Computed values

Calculations on the (010) surface of alpha-PbO2 [Pbcn] (8.9 Å film) with LDA yield an ionization potential (IP) of 7.3 eV.
With r²SCAN, we obtain for the (100) facet of monoclinic SrTiO3 (strontium titanate) [P21/m] (21.5-Å-thick slab) an ionization potential (IP) of 5.7 eV. Experimentally, SrTiO3 (cubic perovskite, Pm-3m) has an ionisation energy of 7.5 eV ((001) face, photoelectron spectroscopy).
With LDA, we obtain for an ultrathin sheet of monoclinic RuSe2 (ruthenium diselenide) [C2/m] (2 monolayers) an ionization potential (IP) of 5.0 eV.
With r2SCAN+rVV10, we obtain for the tetragonal InGaAl2P4 (100) surface [I-42m] (11.1-Å-thick slab) an ionization potential (IP) of 5.6 eV.
With GGA-PBEsol, we obtain for the rhombohedral SnGe4S4Te (11-20) surface [R3m] (5.8-Å-thick slab) an ionization potential (IP) of 4.7 eV.
With HSE06@PBE, we obtain for the (100) surface of matlockite-type BaFI [P4/nmm] (13.8 Å film) an ionization potential (IP) of 5.8 eV.
Calculations on an ultrathin sheet of trigonal Hf2TiSe6 [P-31m] (layer count 1) with rVV10 yield an ionization potential (IP) of 5.5 eV.
With SG4, we obtain for the (001) facet of monoclinic TaO2 (tantalum dioxide) [P21/c] (10.1-Å-thick slab) an ionization potential (IP) of 4.2 eV.
Calculations on the (11-20) surface of BaV2F6 [P-31m] (8.3 Å film) with GGA-PBEsol (remark: not the ground state) yield an ionization potential (IP) of 2.9 eV.
With r2SCAN+D3(BJ)-ATM+SOC, we obtain for a sheet of Sn2S3Te [C2/m] (2 layers) an ionization potential (IP) of 6.1 eV.
With TM, we obtain for the rhombohedral In5NP3As (11-20) surface [R3m] (6.1-Å-thick slab) an ionization potential (IP) of 5.0 eV.
With LDA, we obtain for the orthorhombic Zn2HfO4 (010) surface [Pbam] (14.4-Å-thick slab) an ionization potential (IP) of 6.3 eV.
Calculations on the rhombohedral In3Ga2As4Sb (11-20) surface [R3m] (4.2-Å-thick slab) with GGA-PBEsol yield an ionization potential (IP) of 5.1 eV.
With r2SCAN+D3(BJ), we obtain for a neutral S vacancy (site 6 of 7) in a sheet of Nb2Mo3S7Se3 (30-atom cell) (remark: doubtful) an ionization potential (IP) of 6.1 eV.
Calculations on the hexagonal CsIrS2 (11-20) surface [P63/mmc] (9.4-Å-thick slab) with r²SCAN yield an ionization potential (IP) of 2.9 eV.
Calculations on the tetragonal Mg2SeTe (110) surface [P4/mmm] (8.6-Å-thick slab) with HSE yield an ionization potential (IP) of 5.7 eV.
With HSE06+D3, we obtain for an ultrathin sheet of monoclinic RhTeBr [P21/m] (2 monolayers) an ionization potential (IP) of 6.4 eV.
With LDA, we obtain for the point defect Nb(Te) in a sheet of ZrTeS4 (1-in-6 replacement) an ionization potential (IP) of 5.4 eV.
Calculations on the rhombohedral ScInSe2 (11-20) surface [R-3m] (3.9-Å-thick slab) with GGA-PBEsol yield an ionization potential (IP) of 5.3 eV.
With GGA-PBEsol, we obtain for the (110) facet of tetragonal CdGeN2 (cadmium germanium nitride) [I-42d] (6.9-Å-thick slab) an ionization potential (IP) of 5.6 eV.
Calculations on the monoclinic ZnSeF (100) surface [C2] (10.2-Å-thick slab) with r2SCAN+D3(BJ)-ATM yield an ionization potential (IP) of 5.9 eV.
Calculations on the tetragonal Cs2GeI4 (100) surface [I4/mmm] (11.6-Å-thick slab) with HSE yield an ionization potential (IP) of 5.1 eV.
Calculations on the monoclinic Ga4P3Sb (010) surface [Cm] (5.9-Å-thick slab) with r²SCAN yield an ionization potential (IP) of 5.4 eV.
With r2SCAN+rVV10, we obtain for the (11-20) surface of PbGeTeO6 [P312] (10.2 Å film) an ionization potential (IP) of 7.5 eV.